SevenNet-l3i5 (machine-learned potential) run on wurtzite AlAs [P63mc] finished: mean atomic volume = 23.5 Å³/atom; vs expt.: AlAs (F-43m): volume 22.67 Å³/atom (diffraction)